Simulation summary

crystal & space group & functional & result & measured \\
\hline
CdCr$_{2}$S$_{4}$ thiospinel & - & revPBE & static k value 13.2 & static permittivity 9.79 (spinel, 300 K) \\
rock salt AgCl & Fm$\bar{3}$m & BEEF-vdW & rigidity modulus μ of the isotropic aggregate 7.23 GPa; polycrystalline elastic modulus E 20.3 GPa; isotropic Poisson's ratio 0.403; C$_{11}$ 46.5 GPa; C$_{12}$ 28.9 GPa; C$_{13}$ 28.9 GPa & shear modulus 7.1 GPa, Young's modulus 20 GPa, Poisson's ratio 0.41 (cerargyrite), C11 60.1 GPa (single crystal, 293 K, ultrasonic), C12 35.8 GPa (295 K) \\
2-MnP$_{4}$ & P$\bar{1}$ & SCAN & Mn spin moment 0.00 μ_B & - \\
BaNd2Ti3O10 & P21/m & revPBE+D3 & V/N 13.1 A^3/atom & volume 12.99 Å³/atom (diffraction) \\